Simulation summary

| compound | space group | case | method | remark | volume per atom [Å³ per atom] | observed |
|---|---|---|---|---|---|---|
| Zn6SSe2Te3 | No. 39 | - | PET-MAD-S 1.6+D3(BJ) (machine-learned potential) | - | 24.5 | - |
| Ir6LiAl5 | Cmmm | +0.5% uniaxial strain along [001] | PET-OMat-S (machine-learned potential) | - | 13.5 | - |
| Rh2ScLuTe2 | No. 115 | - | PBEsol | - | 20.9 | - |
| Co6Ir3MoNb2 | No. 47 | -2.4% biaxial strain in the (001) plane | PET-OMat-S (machine-learned potential) | - | 12.7 | - |
| Sn2HgMgSb4 | No. 82 | - | SG4 | - | 34.2 | - |
| TiLiNaF6 | No. 149 | - | OFR2 | - | 11.3 | - |
| SnSc4Se3 | No. 65 | - | PET-OMat-S (machine-learned potential) | - | 21.9 | - |
| Li3TaO4 (lithium orthotantalate) | No. 51 | - | SCAN+rVV10 | - | 9.9 | Li3TaO4 (C2/c): volume 9.39 Å³/atom (diffraction) |
| Pt4Ba2GeSb3 | No. 115 | +2.4% biaxial strain in the (110) plane | MACE-MPA-0 (machine-learned potential) | - | 24.4 | - |
| Ni4Pd3Fe | No. 139 | - | EAM (force field) | - | 12.7 | - |
| Sr3N2 (strontium nitride) | No. 12 | -3% uniaxial strain along [100] | PET-OMat-S (machine-learned potential) | - | 22.2 | - |
| AgNCO | No. 11 | at 4.5 GPa | r²SCAN+D3(BJ) | - | 12.5 | AgNCO (P21/m) at ambient pressure: volume 14.89 Å³/atom (diffraction) |
| post-perovskite magnesium metagermanate | - | +1% biaxial strain in the (100) plane | PET-OMAD-S (machine-learned potential) | - | 9.3 | unstrained MgGeO3 (C2/c): volume 10.88 Å³/atom (293 K, diffraction) |
| WIr2Co | I4/mmm | spins parallel | LDA | doubtful | 13.2 | - |
| Ga4BP5 | R3m | at 3 GPa | r²SCAN+D3(BJ) | - | 17.8 | - |
| o-silicon phosphide | - | - | r²SCAN+D3(BJ) | - | 20.5 | volume 20.64 Å³/atom (293 K, diffraction) |